Computed values

PBE predicts that cubic perovskite CsCdF3 (Pm-3m) (+1% biaxial strain in the (111) plane) (remark: doubtful) has a hole effective mass (harmonic mean over directions) of 1.141 m_0. Tersoff (force field) gives 4H-Ge (P63/mmc) (+1.12% shear strain between [1-100] and [0001]) (remark: without LO-TO splitting) a highest optical phonon frequency at Γ of 333 cm^-1. Experiment gives unstrained Ge (Fd-3m) a highest zone-centre phonon of 301 cm⁻¹ (Raman spectroscopy). AM05 gives Al2 Lu1 O6 Y1 (P4/mmm) an electron band mass of 0.46 m_0. PBEsol predicts that Ga2 Se4 Zn1 (Fmm2) has a computed energy gap of 1.04 eV. In the lab, Ga2 Se4 Zn1 (phase not stated) shows a band gap of 2.2 eV (298 K, approximate). r²SCAN+D4 predicts that Al1 Ga1 N1 Sb1 (R3m) (remark: doubtful: the k-mesh, or the interpolation on it, may be too coarse) has a D(E) averaged from about 0.2 eV below to about 0.2 eV above EF of 0.213 states/eV per atom and a mean Fermi speed of 10.20 10⁵ m/s. GFN1-xTB (tight binding) predicts that Au1 Cu6 (R-3m) (under uniaxial strain of -0.5% in the [0001] direction) has a mean atomic volume of 14.9 A^3/atom. PBE+U gives Ba4 F16 Mg3 Ni1 (Cm) an enthalpy of formation of -3.85 eV atom⁻¹. GW (G0W0@PBE) gives Al2 As3 Ga1 (I-4m2) (under biaxial strain of +2% in the (001) plane) a computed minimum vertical band gap of 1.569 eV. LDA predicts that CuAu-ordered GaAlN2 (remark: doubtful: it includes the strain energy of another functional's geometry) has an energy relative to the Cm phase of 5.47 meV per atom. PET-OMAD-S (machine-learned potential) predicts that fcc Li has a mean atomic volume of 20.2 A^3/atom. Experimentally, it has a volume of 21.35 Å³/atom (diffraction). PBE0@PBE predicts that Al1 In1 O3 (R3c) has a computed minimum vertical band gap of 4.516 eV. rigid-ion Morse (force field) gives cubic SrSnO3 (Pm-3m) (-2% uniaxial strain along [001]) a mean atomic volume of 13.3 A^3/atom. Experiment gives unstrained SrSnO3 (Pnma) a volume of 13.07 Å³/atom (diffraction). r²SCAN+rVV10 predicts that Ga3 N2 Sb1 (P3m1) (under biaxial strain of +1.5% in the (0001) plane) has a cell parameter a of 3.205 angstrom, a lattice constant c of 11.35 angstrom, a D_calc of 5.903 g/cm³, a mean NN distance of 2.084 angstrom, a shortest N–neighbor distance in the first coordination shell of 1.947 angstrom and a distance from nitrogen to the furthest atom in its first coordination sphere of 1.989 angstrom. PBEsol gives LaLuO3 (P3m1) (-1% biaxial strain in the (0001) plane) (remark: without LO-TO splitting) a highest optical phonon frequency at Γ of 514 cm^-1. PET-OMat-S (machine-learned potential) gives Ge2 Si3 Sn1 (P3m1) a mean atomic volume of 23.9 A^3/atom. LDA predicts that Al2 As1 P1 (P3m1) has a hole effective mass (harmonic mean over directions) of 0.347 m_0.